First-principles data

Task: estimate the r2SCAN+U result for Mg6HgMnO8 (space group P4/mmm).
Answer: MFP above which phonons contribute half of κL at 300 K from the Boltzmann transport equation with r²SCAN+U 4.3 nm and r2SCAN+U BTE 4ph share of heat-carrying phonon scattering at T = 300 K 12.4 %

Task: estimate the r2SCANh result for Ba2Mo3O10 (space group C2/m).
Answer: density 5.95 g cm⁻³ and decomposition energy ΔEd (compound minus competing phases) 94 meV per atom

Task: estimate the HSE06 hybrid DFT result for ordered Cd0.75Zn0.25O (space group Pmn21, orthorhombic).
Answer: theoretical band gap 1.30 eV
In the lab, Cd0.75Zn0.25O (alloy, Fm-3m) shows an optical gap of 2.8 eV.

Q: What does r2SCAN meta-GGA give for Hf2CoCuGe2 (space group P3m1, trigonal)?
A: The hyperbolic bandwidth is 0.00 eV, the C* is 1, the CIE 1976 lightness (L*) is 76, the a* value is 0.00, the yellowness (b*) is 0.0 and the solar absorptivity of a planar surface is 49 %.

Q: What does r2SCAN meta-GGA give for Zr2NbGe2 (space group P4/mbm)?
A: The heat of formation is -0.84 eV atom⁻¹.

Q: What does r2SCAN meta-GGA give for CsSmCdS3 (space group Cmcm, orthorhombic) (remark: 4f moments left out)?
A: The net magnetic moment μ is 0.00 μ_B/atom.

Q: What does r2SCAN meta-GGA give for Zr6O2N (space group Pnnm, orthorhombic)?
A: The heat of formation is -1.76 eV atom⁻¹.

Task: estimate the r2SCAN, quasi-harmonic to first order result for Hf3BN2 (space group Immm, orthorhombic).
Answer: direction-averaged linear expansion coefficient αL(300 K) computed with the r2SCAN functional 6.7 ppm/°C, mean αL (r²SCAN, 300–1000 K) 7.75 ppm/°C, thermodynamic Gruneisen parameter γth at T = 300 K from the r2SCAN meta-GGA 1.80 and (∂P/∂T)_V at 300 K (r2SCAN) 4.74 MPa/K